When MgNiO2 (C2/m) (-0.75% biaxial strain in the (001) plane) is calculated with GGA-PBE (remark: doubtful), the longest center-to-vertex distance in the Mg coordination polyhedron is 2.143 Å and the lattice strain perpendicular to the (001) planes is 0.511 %.
We ran GGA-PBE on ZrBa₂Te₄ (I4/mmm, #139) (remark: doubtful) and found that its electronic DOS in a window of about ±0.2 eV centered on the Fermi energy is 0.119 states/eV per atom.
We ran PBE+U on Cr₃RhCa₆O₁₂ (R-3, #148) and found that its V/N is 12.1 A^3/atom.
We ran PET-OMat-S (machine-learned potential) on ordered Ta₀.₂Nb₀.₈N (Amm2, #38) and found that its Voigt–Reuss–Hill shear modulus is 213.8 GPa, its polycrystalline Young's modulus (Hill) is 524.9 GPa, its Hill-averaged Poisson ratio is 0.228, its isotropic aggregate VP is 8.062 km/s, its aggregate shear-wave velocity VS is 4.787 km/s and its elastic Debye temperature θD is 707.8 K.
When Nb2WMoSe8 (Imm2) is calculated with DFT-LDA, the formation enthalpy is -0.74 eV/atom.
When Pd₃Ag₂Au (Amm2, #38) is calculated with DFT-LDA, the electronic DOS in a window of about ±0.2 eV centered on the Fermi energy is 0.482 states/eV per atom.
We ran r²SCAN on TiTaAl2 (Pmmm) and found that its V/N is 16.3 A^3/atom.
When Fe3Pt (Pm-3m) is calculated with DFT-LDA (remark: doubtful), the V/N is 11.0 A^3/atom.
When HgMnPb₂O₄ (P4/mmm, #123) (at 2.5 GPa) is calculated with HSE, the net magnetization is 0.00 μ_B/atom.
We ran GGA-PBEsol on ordered CaZr₀.₅Ti₀.₅O₃ (P4mm, #99) and found that its lowest Γ-point phonon frequency excluding acoustic modes (imaginary reported as negative) is 39.43 cm^-1.
In experiments on InTe (Fm-3m), the volume is 29.22 Å³/atom (diffraction). When indium monotelluride (C2/m, #12) is calculated with DFT-LDA, the V/N is 29.8 A^3/atom.
We ran PET-MAD-S 1.6 (machine-learned potential) on NbZrSrKO₆ (P4/nmm, #129) (under biaxial strain of +1.5% in the (001) plane) and found that its V/N is 13.9 A^3/atom.
When ordered Ga₁.₅Al₀.₅O₃ (Cm, #8) (under uniaxial strain of -1.6% in the [010] direction) is calculated with GGA-PBE, the V/N is 10.5 A^3/atom.
We ran GGA-PBEsol on ordered Ba₀.₇₅Sr₀.₂₅Si₂ (Cmmm, #65) (under biaxial strain of -1.6% in the (001) plane) and found that its longest center-to-vertex distance in the Sr coordination polyhedron is 3.381 Å and its lattice strain perpendicular to the (001) planes is 2.303 %.
When W3Mo2 (Fmmm) (-3% biaxial strain in the (001) plane) is calculated with GGA-PBEsol (remark: doubtful), the E_strain is 50.90 meV/atom.
We ran DFT-LDA on ordered NiGe₀.₂₅Si₀.₇₅ (R3, #146) and found that its electronic DOS in a window of about ±0.2 eV centered on the Fermi energy is 0.325 states/eV per atom.
We ran PBE+D3(BJ) on MoNbS₂Se₂ (P3m1, #156) and found that its V/N is 19.2 A^3/atom.
When ordered AlP₀.₆As₀.₄ (I-4m2, #119) is calculated with PBEsol+D3(BJ), the calculated electronic band gap is 1.27 eV.
When SrFCl (P4/nmm, #129) (constrained to the BaFCl lattice) is calculated with PET-OMat-S (machine-learned potential), the elastic modulus C11 is 38.89 GPa, the elastic modulus C12 is 4.53 GPa, the elastic modulus C13 is 8.79 GPa, the elastic modulus C33 is -9.95 GPa and the elastic modulus C44 is 4.89 GPa.
When ordered NbAs₀.₂₅P₀.₇₅ (Cm, #8) (under biaxial strain of +3% in the (001) plane) is calculated with DFT-LDA, the E_strain is 26.42 meV/atom and the avg. in-plane stress (+ = tension) is 8.825 GPa.
We ran PET-OMat-S (machine-learned potential) on ordered AlAs₀.₈Sb₀.₂ (R3m, #160) (under uniaxial strain of +0.8% in the [0001] direction) and found that its V/N is 24.9 A^3/atom.
We ran DFT-LDA on CoFeS₂ (R-3m, #166) and found that its calculated electronic band gap is 0.00 eV.
We ran PET-OMAD-S+D3(BJ) (machine-learned potential) on PtSn₂S₄Se₂ (P3m1, #156) (at 2 GPa) and found that its V/N is 19.2 A^3/atom.
When high tridymite (silica) (under biaxial strain of +2.4% in the (0001) plane) is calculated with Vashishta (force field), the E_strain is 5.521 meV/atom and the avg. in-plane stress (+ = tension) is 2.053 GPa.